SnGe₃Te₄ [No. 12] by DFT-PBE (remark: doubtful: it includes the strain energy of another functional's geometry) => formation energy -0.11 eV per atom
Ti₂SnO₆ [No. 21] by PBEsol0 => calculated electronic band gap 5.80 eV
Al₅PAs₄ [No. 160] by PET-OMat-S (machine-learned potential) => lowest optical phonon frequency at Γ (imaginary shown as negative) 52.97 cm⁻¹
Ga2PAs [P3m1] by GW (G0W0@PBEsol) => calculated electronic band gap 1.72 eV; vs lab value: GaP0.5As0.5 (alloy, F-43m): band gap 2.05 eV
cubic perovskite PbSnO₃, at 3 GPa by DFT (LDA) => effective mass of electrons 0.21 m₀
HfZrSe₄ [No. 7], +1% biaxial strain in the (010) plane by PET-OMat-S (machine-learned potential) => volume per atom 23.7 Å³/atom
HfFe [No. 187] by DFT (LDA) => total magnetic moment per atom 0.00 μB per atom
AlBAs2 [R3m], +3.6% uniaxial strain along [1-100], other dimensions held by HSE06@PBE => calculated E_g^dir 0.842 eV
beta-NiAl by DFT-PBEsol => cell length a 2.862 Å, volumetric mass density 6.069 g/cm3, mean NN distance 2.478 Å; vs lab value: a = 2.881 Å (B2), density 5.9 g/cm³ (298 K)
ZrNbN2 [P4/mmm], +2% uniaxial strain along [001] by DFT-PBEsol => volume per atom 11.3 Å³/atom
MnFe6Pt [Cmmm], at 3 GPa by PET-OMat-S (machine-learned potential) => volume per atom 11.9 Å³/atom
NaNbO2S [P4/mmm] by BLYP => calculated electronic band gap 0.82 eV
GeSb₂Se₂Te₂, freestanding sheet, +2% uniaxial strain in its plane, at right angles to a shortest lattice vector, other dimensions held by DFT (r2SCAN) => effective mass of electrons 0.16 m₀
RhCo₄Ag [No. 174], +3% biaxial strain in the (10-10) plane by RPBE => volume per atom 13.7 Å³/atom
Al₄TeSe₂S [No. 156] by PBE+D3(BJ) => effective mass of electrons 0.46 m₀
GaAl3N4 [P-43m], -2% biaxial strain in the (001) plane by SCAN => calculated E_g^dir 3.913 eV; vs lab value: Al0.75Ga0.25N (alloy, wurtzite, P63mc): band gap 5.25 eV (film, 300 K, deep-UV photoluminescence)
HfTaSi3Ge [Cm] by WC => DOS near E_F (about ±0.4 eV) 0.404 states/eV per atom
h-BN [P63/mmc], at 4 GPa by GFN1-xTB (tight binding) (remark: without LO-TO splitting) => maximum zone-center phonon frequency (no LO-TO splitting) 1274 cm⁻¹; vs lab value: BN (hexagonal, AA' stacking, P63/mmc) at ambient pressure: highest zone-centre phonon 1367 cm⁻¹ (infrared spectroscopy)
Ta₂Nb₄AsP₅ [No. 44], +1% uniaxial strain along [001] by DFT-PBEsol => volume per atom 15.9 Å³/atom
LiCuBr2 [Pmn21] by HSEsol => calculated E_g^dir 3.061 eV
Li₂GaAlO₄ [No. 12], +3% biaxial strain in the (010) plane by HSE06@PBE => calculated electronic band gap 6.04 eV
Ta₃NbC₄ [No. 15] by SCAN => calculated electronic band gap 0.00 eV
HfO₂ [No. 137] by GW (G0W0@PBEsol) => calculated E_g^dir 6.342 eV; vs lab value: HfO2 (phase not stated): smallest direct gap 5.9 eV
Cd₂BiCl [No. 166] by PET-OMAD-S (machine-learned potential) => formation energy -0.22 eV per atom